Computed values

[TM] CsRbLa2O4 in P-6m2, +3% biaxial strain in the (0001) plane: volume = 21.1 Å³ per atom
[DFT (PBEsol)] Ag1 Au3 in P-6m2: volume = 16.9 Å³ per atom
[PET-OMAD-S (machine-learned potential)] Sc2InY2N5 in I4mm: volume = 12.8 Å³ per atom
[LAK] Ba2 Mg1 Sr1 in F-43m: volume = 48.3 Å³ per atom
[SCAN+rVV10] B1 O3 Sr1 in P1: volume = 13.4 Å³ per atom
[DFT (r2SCAN)] C3 Mg2 N6 Zn1 in C2/m, at 8 GPa: volume = 9.9 Å³ per atom
[DFT (PBEsol)] Hf2 Mo1 Pd1 in P4/mmm: volume = 17.6 Å³ per atom
[CHGNet 0.3.0 (machine-learned potential)] NaAgAl2S4 in I-4, -2% biaxial strain in the (001) plane: volume = 22.2 Å³ per atom
[PET-MAD-S 1.6 (machine-learned potential)] Ba1 F1 Se2 Y1 in P4/mmm, -1% biaxial strain parallel to (001): volume = 26.9 Å³ per atom
[r²SCAN+SOC] Cu1 Ge2 La2 Pd1 in P-6m2, uniaxially strained by +0.8% along [1-100]: volume = 22.7 Å³ per atom
[DFT-LDA] Ag1 Cu4 Ta1 in F-43m: volume = 12.6 Å³ per atom
[DFT (r2SCAN)] Ni1 Y1 in Cmcm: volume = 20.1 Å³ per atom [experiment: Ni1 Y1 (Pnma): volume 20.34 Å³/atom (diffraction)]
[DFT (r2SCAN)] wolframite-type zinc molybdate, -4.5% biaxial strain parallel to (100): volume = 10.4 Å³ per atom [experiment: unstrained ZnMoO4 (P-1): volume 14.27 Å³/atom (diffraction)]
[r²SCAN+rVV10] S2 Se3 Te1 Zn6 in P3m1: volume = 22.3 Å³ per atom
[DFT (r2SCAN)] ScLu2TaO7 in Cmcm: volume = 12.3 Å³ per atom
[MACE-MPA-0 (machine-learned potential)] normal spinel magnesium aluminate, uniaxially strained by +2% along [110]: volume = 9.8 Å³ per atom [experiment: unstrained MgAl2O4 (Fd-3m): volume 9.42 Å³/atom (diffraction)]